At the PET-OMat-S (machine-learned potential) level, monoclinic W3MoSi8 (space group #10) (under uniaxial strain of +2.4% in the [001] direction) shows a mean atomic volume of 13.9 Å³ per atom.
At the DFT (PBE) level, triclinic CuWO4 (space group #2) (under uniaxial strain of +1% in the [010] direction) (remark: doubtful) shows a net magnetic moment μ of 0.17 μB per atom.
According to r²SCAN+rVV10, Zr5CuSn3 (space group P63/mcm) (+3% uniaxial strain along [0001]) has a computed electronic band gap of 0.00 eV.
According to DFT (PBE), CuZnO2 (space group P-4m2) has a bulk elastic modulus of 131 GPa.
At the DFT (PBEsol) level, monoclinic Si5Ge2Sn3 (space group #8) ((001) plane strained biaxially by +3%) shows a d_max from Sn to its first coordination shell of 2.837 Å and an εzz (z normal to the (001) plane) of -2.369 %.
At the SCAN level, cubic MgAl (space group #221) shows an electronic density of states near the Fermi level (within about 0.2 eV) of 0.360 states/eV per atom and a total energy with respect to the CuPt structure type of 48.08 meV per atom.
According to LAK, orthorhombic TiTaNbN3 (space group #44) has an electronic density of states near the Fermi level (within about 0.2 eV) of 0.327 states/eV per atom.
At the PBE+D3 level, trigonal CaGaSnH (space group #156) shows a computed smallest direct gap of 0.799 eV.
According to DFT (PBE), orthorhombic W2NbC3 (space group #71) has a mass per unit volume of 12.80 g/cc, an average nearest-neighbour interatomic distance of 2.192 Å, a cell parameter a of 3.115 Å, a b of 4.419 Å, a unit-cell edge length c of 9.359 Å and an average nearest-neighbor distance at the 6-coordinate W site of 2.198 Å.
According to PBE+D3(BJ), monoclinic InTe (space group #12) ((001) plane strained biaxially by -0.75%) has a mean atomic volume of 30.5 Å³ per atom. Experiment gives unstrained InTe (Fm-3m) a volume of 29.22 Å³/atom (diffraction).
At the DFT (PBEsol) level, wurtzite GaN (space group #186) shows a Hill shear modulus of 108.2 GPa, a modulus of elasticity (Hill average) of 272.4 GPa, an elastic constant C11 of 346.1 GPa, an elastic constant C12 of 127.3 GPa and an elastic constant C13 of 91.65 GPa. Experiment gives it a shear modulus of 118 GPa, a Young's modulus of 294 GPa, a C11 of 374 GPa (wurtzite), a C12 of 145 GPa (single crystal, 300 K) and a C13 of 106 GPa (wurtzite).
According to DFT (PBEsol), rhombohedral YSc4N5 (space group #166) has a heat of formation of -2.02 eV per atom.
At the optB88-vdW level, romarchite (SnO) ((001)-plane biaxial strain: +1.5%, cell clamped out of plane) shows a minimum optical phonon frequency ω_min at the Γ point (imaginary modes negative) of 91.55 cm-1.
At the r2SCAN meta-GGA level, PbCaZr2O6 (space group P4/mmm) shows a mean atomic volume of 14.1 Å³ per atom.
According to r²SCAN+rVV10, trigonal TiSSe (space group #164) has an electronic density of states near the Fermi level (within about 0.2 eV) of 0.223 states/eV per atom.
According to r²SCAN+rVV10, Si5Ge3Sn2 (space group R3m) has an electronic density of states near the Fermi level (within about 0.2 eV) of 0.045 states/eV per atom.
According to DFT (PBEsol), hexagonal NiFe (space group #187) has a heat of formation of 0.02 eV per atom.
According to DFT (PBE), cubic Cd3ZnTe4 (space group #215) (remark: without LO-TO splitting) has a maximum zone-center phonon frequency (no LO-TO splitting) of 152 cm-1.
According to r2SCAN meta-GGA, trigonal MgZnPI (space group #156) has an effective mass of electrons of 0.23 m_e.
According to MACE-MPA-0 (machine-learned potential), tetragonal Fe6PtCo (space group #123) ((110)-plane biaxial strain: +3%, cell clamped out of plane) has a strain-induced change in total energy of 28.92 meV per atom and an average of the two in-plane principal stresses (tension taken as positive) of 11.61 GPa.
At the DFT (PBE) level, trigonal InGa2N3 (space group #156) (under uniaxial strain of +2.4% in the [1-100] direction) shows a hole effective mass (harmonic mean over directions) of 0.210 m_e.
According to HSE06 hybrid DFT, LaSc4InN6 (space group C2/m) has a computed smallest direct gap of 2.457 eV.
At the DFT (PBEsol) level, Sr3ZrSn2O9 (space group Cmmm) (+2% biaxial strain in the (010) plane, other dimensions held) shows an average nearest-neighbour interatomic distance of 2.217 Å, a shortest Sr–X distance (X in the first shell) of 2.797 Å and a d_max from Sr to its first coordination shell of 2.969 Å.
At the DFT (PBEsol) level, monoclinic MgSiO3 (space group #8) (remark: doubtful) shows a mean atomic volume of 9.9 Å³ per atom. Experiment gives MgSiO3 (Pbca) a volume of 10.42 Å³/atom (diffraction).
According to revPBE, Cu2InGaO4 (space group P-3m1) (remark: doubtful: the gap is so narrow that the bands may be inverted) has a hole effective mass (harmonic mean over directions) of 2.933 m_e.
According to MACE-MPA-0 (machine-learned potential), trigonal NbCrMo (space group #156) has an elastic constant C44 of 111.0 GPa, a νH of 0.382, a polycrystalline longitudinal elastic wave velocity vl of 6.089 km/s, a polycrystalline shear wave velocity of 2.659 km/s and an elastic-constant Debye temperature TD of 361.4 K.
According to r2SCAN meta-GGA, orthorhombic Ba2BiNbO6 (space group #38) (remark: doubtful) has a computed electronic band gap of 0.68 eV. In the lab, Ba2BiNbO6 (double perovskite, R-3) shows a band gap of 2.8 eV (film, 300 K, UV-vis-NIR absorption).
At the DFT (PBE) level, trigonal Mg2SSe (space group #156) shows a minimum optical phonon frequency ω_min at the Γ point (imaginary modes negative) of 73.21 cm-1.
According to HSE06@PBE, rhombohedral BiSbSeTe2 (space group #160) (at 6 GPa) (remark: doubtful: the gap is so narrow that the bands may be crossed or inverted) has a computed smallest direct gap of 0.063 eV.
According to DFT (PBE), orthorhombic NbWO4 (space group #65) ((001) plane strained biaxially by +2.4%) has a cell parameter a of 7.206 Å, a b of 7.271 Å, a unit-cell edge length c of 2.754 Å, a mass per unit volume of 7.843 g/cc, an average nearest-neighbour interatomic distance of 2.041 Å and a shortest W–X distance (X in the first shell) of 2.006 Å.
According to rev-vdW-DF2, h-BN (strained +3.38% in shear between [11-20] and [1-100]) has a computed electronic band gap of 3.47 eV. As measured, unstrained BN (hexagonal, P63/mmc) has a band gap of 5.9 eV (direct).
According to r2SCAN meta-GGA, hexagonal ZrSiC2 (space group #186) (under uniaxial strain of -2.25% in the [0001] direction) has a total (electronic + ionic) dielectric constant of 17.3.